Calculated properties

| formula | symmetry | case | functional | remark | result | experiment |
|---|---|---|---|---|---|---|
| Ag3AsO4 | P-43n | +2% biaxial strain in the (001) plane | PET-OMAD-S (machine-learned potential) | - | average volume per atom 14 Å³ per atom | unstrained Ag3AsO4 (P-43n): volume 14.31 Å³/atom (diffraction) |
| Ga3Al2N5 | I-4m2 | at 6 GPa | PET-OMAD-S (machine-learned potential) | - | average volume per atom 11 Å³ per atom | - |
| BaPtAu₄ intermetallic | No. 65 | at a pressure of 1 GPa | PBEsol | - | lowest zone-center optical phonon frequency (negative if imaginary) 49.59 1/cm | - |
| Cd₂Zn₂STe₃ | No. 25 | - | LDA | - | calculated VBM–CBM gap 0.5 eV | - |
| NaLi2AsBr6 | R-3 | - | r2SCAN | - | average volume per atom 27 Å³ per atom | - |
| Mo₂MnS₂Se₄ | No. 156 | - | rVV10 | not the ground state | calculated VBM–CBM gap 0.0 eV | - |
| CsRbGeCl4 | I4mm | -1% uniaxial strain along [110] | r2SCAN | - | ΔE vs. the undeformed cell 0.263 meV/atom; uniaxial stress σ (positive in tension) -0.259 GPa | - |
| BiNbO₄ (bismuth niobium oxide) | No. 36 | uniaxial [010] strain of +1.5% | r2SCAN | - | lowest zone-center optical phonon frequency (negative if imaginary) -104.6 1/cm; ε∞ (isotropic average) 5.859; zero-frequency electronic refractive index (directional average) 2.420 | - |
| SnSi4C5 | I-4 | - | r2SCAN | - | S-wave velocity of the polycrystalline material 6.361 km s⁻¹; Debye temperature from elastic constants 929.7 K | - |
| InGa3P2As2 | P3m1 | - | PET-OMAD-S (machine-learned potential) | without LO-TO splitting | top zone-centre optical mode 354 1/cm | - |
| NaAgSe (sodium silver selenide) | No. 67 | - | r2SCAN | doubtful: it relaxed to a cell whose proportions differ from the given one's by over 8%; without LO-TO splitting | top zone-centre optical mode 236 1/cm | - |
| FeSi2 | Fmmm | - | v2-sregTM | - | magnetic moment 0.0 μB/atom | - |
| LaZr₂Ir₂ intermetallic | No. 139 | at a pressure of 1 GPa | PBEsol | without LO-TO splitting | top zone-centre optical mode 233 1/cm | - |
| SnSi₆C | No. 111 | -2.4% equibiaxial strain in (001) | HSE06 | - | ΔE vs. the undeformed cell 13.33 meV/atom; half-trace of the in-plane stress tensor (compression negative) -4.993 GPa | - |
| MgCd₂Zn₂Te₅ (magnesium cadmium zinc telluride) | No. 160 | - | r2SCAN | - | lowest zone-center optical phonon frequency (negative if imaginary) 23.35 1/cm; orientation-averaged phonon thermal conductivity at 300 K 4.437 W m-1 K-1; κ_lat ⊥ c at 300 K 5.035 W m-1 K-1; Tr(κL)/3 at 300 K with zero isotopic mass variance 4.545 W m-1 K-1 | - |
| MgZnO₂ (magnesium zinc oxide) | No. 115 | at a pressure of 4.5 GPa | GW (G0W0@r2SCAN) | - | calculated minimum direct band gap 4.273 eV | MgZnO2 (alloy, P63mc): band gap 4.5 eV (film) |
| CsSrBiBr₆ (cesium strontium bismuth bromide) | No. 149 | - | r2SCAN | - | electron effective mass 1.13 m0 | - |
| Ca₂MnTeO₆ | No. 225 | - | HSE12 | not the ground state | electron effective mass 0.34 m0 | - |
| CsKF₂ (cesium potassium fluoride) | No. 166 | - | rSCAN | - | calculated VBM–CBM gap 6.4 eV | - |
| GaAl₂As₂Sb | No. 119 | at a pressure of 6 GPa | r2SCAN | - | average volume per atom 23 Å³ per atom | - |
| AgCuGa4 | P4/mmm | - | MACE-MPA-0 (machine-learned potential) | - | average volume per atom 18 Å³ per atom | - |
| MgTaRu₂ intermetallic | No. 225 | - | HSE06 | - | average volume per atom 15 Å³ per atom | - |
| LiSc₂O₃H | No. 71 | - | PBEsol | - | average volume per atom 9 Å³ per atom | - |
| GaBP₂ | No. 115 | uniaxial [100] strain of +1.6%, laterally clamped | evGW@r2SCAN | - | calculated VBM–CBM gap 1.5 eV | - |
| beta-WP₂ | - | +1% equibiaxial strain in (100) | r2SCAN | without LO-TO splitting | top zone-centre optical mode 530 1/cm | unstrained WP2 (Cmc21): highest zone-centre phonon 550 cm⁻¹ (single crystal, Raman scattering) |
| Li₂ScGaTe₄ (lithium scandium gallium telluride) | No. 82 | - | PBEsol | - | calculated minimum direct band gap 1.594 eV | - |
| TaRh2Zn | Pmmm | - | rev-vdW-DF2 | - | calculated VBM–CBM gap 0.0 eV | - |
| RbIrSe2 | R-3m | - | HSE06 | - | average volume per atom 24 Å³ per atom | - |
| NiPdAu₂Sn₈ intermetallic | No. 139 | - | HSEsol | - | average volume per atom 23 Å³ per atom | - |
| In₂Ga₅P₇ (indium gallium phosphide) | No. 160 | - | PBEsol | - | electron effective mass 0.16 m0 | - |
| HfTaNi₂Ge₄ (hafnium tantalum nickel germanide) | No. 99 | - | r2SCAN | - | formation enthalpy -0.4 eV per atom | - |
| CdI2-type VTe₂ | - | -1.5% equibiaxial strain in (0001) | HSE06+D3(BJ) | without LO-TO splitting | top zone-centre optical mode 271 1/cm | - |